{"compound": "MnTa2F12", "space_group": "P-1", "method": "r2SCAN+U+rVV10", "shear modulus G [GPa]": 14.4, "modulus of elasticity [GPa]": 35.5, "ν": 0.23, "ρ [g/cm^3]": 5.26, "bulk modulus under hydrostatic loading [GPa]": 21.6, "elastic anisotropy index Aᵁ": 0.67}
{"compound": "SCl2", "space_group": "P212121", "method": "r2SCAN+rVV10", "shear modulus G [GPa]": 6.8, "modulus of elasticity [GPa]": 17.0, "ν": 0.25, "ρ [g/cm^3]": 2.26, "bulk modulus under hydrostatic loading [GPa]": 11.4, "elastic anisotropy index Aᵁ": 0.32}
{"compound": "SrLa2Zn9", "space_group": "R-3m", "method": "r²SCAN", "shear modulus G [GPa]": 18.9, "modulus of elasticity [GPa]": 51.5, "ν": 0.36, "ρ [g/cm^3]": 6.71, "bulk modulus under hydrostatic loading [GPa]": 61.3, "elastic anisotropy index Aᵁ": 2.0}
{"compound": "C14H15BrO", "space_group": "P21", "method": "r2SCAN+rVV10", "shear modulus G [GPa]": 4.2, "modulus of elasticity [GPa]": 11.3, "ν": 0.35, "ρ [g/cm^3]": 1.60, "bulk modulus under hydrostatic loading [GPa]": 12.1, "elastic anisotropy index Aᵁ": 1.2}
{"compound": "B2 YbTl", "method": "r²SCAN", "shear modulus G [GPa]": 22.9, "modulus of elasticity [GPa]": 58.9, "ν": 0.29, "ρ [g/cm^3]": 11.4, "bulk modulus under hydrostatic loading [GPa]": 45.8, "elastic anisotropy index Aᵁ": 1.7}
{"compound": "Y2ZrN3", "space_group": "I4/mmm", "method": "r²SCAN", "shear modulus G [GPa]": 144, "modulus of elasticity [GPa]": 346, "ν": 0.20, "ρ [g/cm^3]": 6.31, "bulk modulus under hydrostatic loading [GPa]": 194, "elastic anisotropy index Aᵁ": 0.02}
{"compound": "CaSnO3", "space_group": "Cmcm", "method": "r²SCAN", "shear modulus G [GPa]": 78.2, "modulus of elasticity [GPa]": 200, "ν": 0.28, "ρ [g/cm^3]": 5.64, "bulk modulus under hydrostatic loading [GPa]": 148, "elastic anisotropy index Aᵁ": 0.68, "measured": "CaSnO3 (Pnma): shear modulus 88 GPa (powder, ultrasonic interferometry), bulk modulus 163 GPa; CaSnO3 (perovskite type, Pnma): density 5.572 g/cm³ (X-ray cell volume)"}
{"compound": "tetragonal tungsten bronze K2LaTa5O15", "method": "r²SCAN", "shear modulus G [GPa]": 106, "modulus of elasticity [GPa]": 267, "ν": 0.26, "ρ [g/cm^3]": 7.26, "bulk modulus under hydrostatic loading [GPa]": 181, "elastic anisotropy index Aᵁ": 0.41}
{"compound": "GeAs2Se4", "space_group": "R-3m", "method": "r2SCAN+rVV10", "shear modulus G [GPa]": 29.2, "modulus of elasticity [GPa]": 71.8, "ν": 0.23, "ρ [g/cm^3]": 5.63, "bulk modulus under hydrostatic loading [GPa]": 39.4, "elastic anisotropy index Aᵁ": 1.3}
{"compound": "BaMgAg", "space_group": "P-62m", "method": "r²SCAN", "shear modulus G [GPa]": 7.7, "modulus of elasticity [GPa]": 21.1, "ν": 0.37, "ρ [g/cm^3]": 4.78, "bulk modulus under hydrostatic loading [GPa]": 26.8, "elastic anisotropy index Aᵁ": 2.9}
{"compound": "brownmillerite Ca2MnFeO5", "method": "r2SCAN+U", "shear modulus G [GPa]": 59.4, "modulus of elasticity [GPa]": 155, "ν": 0.31, "ρ [g/cm^3]": 4.07, "bulk modulus under hydrostatic loading [GPa]": 134, "elastic anisotropy index Aᵁ": 0.20}
{"compound": "Zr8C3O2", "space_group": "C2/m", "method": "r²SCAN", "shear modulus G [GPa]": 94.5, "modulus of elasticity [GPa]": 239, "ν": 0.27, "ρ [g/cm^3]": 6.61, "bulk modulus under hydrostatic loading [GPa]": 169, "elastic anisotropy index Aᵁ": 0.13}
{"compound": "Ca2InBi5", "space_group": "I4/mmm", "method": "r2SCAN+rVV10", "shear modulus G [GPa]": 10.1, "modulus of elasticity [GPa]": 28.3, "ν": 0.40, "ρ [g/cm^3]": 8.71, "bulk modulus under hydrostatic loading [GPa]": 47.8, "elastic anisotropy index Aᵁ": 2.4}
{"compound": "Sc3Pd2Cu", "space_group": "P-3m1", "method": "r²SCAN", "shear modulus G [GPa]": 38.7, "modulus of elasticity [GPa]": 104, "ν": 0.35, "ρ [g/cm^3]": 6.47, "bulk modulus under hydrostatic loading [GPa]": 112, "elastic anisotropy index Aᵁ": 0.11}
{"compound": "C10H14O5", "space_group": "P-1", "method": "r2SCAN+rVV10", "shear modulus G [GPa]": 6.8, "modulus of elasticity [GPa]": 17.7, "ν": 0.29, "ρ [g/cm^3]": 1.44, "bulk modulus under hydrostatic loading [GPa]": 12.4, "elastic anisotropy index Aᵁ": 2.2}
{"compound": "YPd4Ge2", "space_group": "P42/mnm", "method": "r²SCAN", "shear modulus G [GPa]": 40.0, "modulus of elasticity [GPa]": 110, "ν": 0.37, "ρ [g/cm^3]": 9.19, "bulk modulus under hydrostatic loading [GPa]": 144, "elastic anisotropy index Aᵁ": 1.0}
{"compound": "SrPdIn2", "space_group": "Cmcm", "method": "r²SCAN", "shear modulus G [GPa]": 26.2, "modulus of elasticity [GPa]": 67.4, "ν": 0.28, "ρ [g/cm^3]": 7.12, "bulk modulus under hydrostatic loading [GPa]": 48.4, "elastic anisotropy index Aᵁ": 0.86}
{"compound": "Rb4BeO3", "space_group": "P-1", "method": "r²SCAN", "shear modulus G [GPa]": 13.3, "modulus of elasticity [GPa]": 35.1, "ν": 0.32, "ρ [g/cm^3]": 4.09, "bulk modulus under hydrostatic loading [GPa]": 31.2, "elastic anisotropy index Aᵁ": 1.1}
{"compound": "TaAgAl2", "space_group": "P4/mmm", "method": "r²SCAN", "shear modulus G [GPa]": 78.8, "modulus of elasticity [GPa]": 200, "ν": 0.27, "ρ [g/cm^3]": 8.85, "bulk modulus under hydrostatic loading [GPa]": 146, "elastic anisotropy index Aᵁ": 0.16}
{"compound": "Hf2NbGe", "space_group": "P4/mmm", "method": "r²SCAN", "shear modulus G [GPa]": 51.5, "modulus of elasticity [GPa]": 137, "ν": 0.33, "ρ [g/cm^3]": 11.5, "bulk modulus under hydrostatic loading [GPa]": 135, "elastic anisotropy index Aᵁ": 0.96}
{"compound": "Nb2TeSe3", "space_group": "P3m1", "method": "r2SCAN+rVV10", "shear modulus G [GPa]": 24.7, "modulus of elasticity [GPa]": 61.8, "ν": 0.25, "ρ [g/cm^3]": 6.44, "bulk modulus under hydrostatic loading [GPa]": 32.9, "elastic anisotropy index Aᵁ": 3.3}
{"compound": "Cu2AlCrO4", "space_group": "P-3m1", "method": "r2SCAN+U", "shear modulus G [GPa]": 72.2, "modulus of elasticity [GPa]": 191, "ν": 0.32, "ρ [g/cm^3]": 5.41, "bulk modulus under hydrostatic loading [GPa]": 167, "elastic anisotropy index Aᵁ": 2.1}
{"compound": "Y4Cu2AuZn", "space_group": "R-3m", "method": "r²SCAN", "shear modulus G [GPa]": 35.7, "modulus of elasticity [GPa]": 92.8, "ν": 0.30, "ρ [g/cm^3]": 7.08, "bulk modulus under hydrostatic loading [GPa]": 76.8, "elastic anisotropy index Aᵁ": 0.04}
{"compound": "Cu2ZnSnTe3Se", "space_group": "Cm", "method": "r2SCAN+rVV10", "shear modulus G [GPa]": 24.5, "modulus of elasticity [GPa]": 64.4, "ν": 0.31, "ρ [g/cm^3]": 5.99, "bulk modulus under hydrostatic loading [GPa]": 57.2, "elastic anisotropy index Aᵁ": 0.81}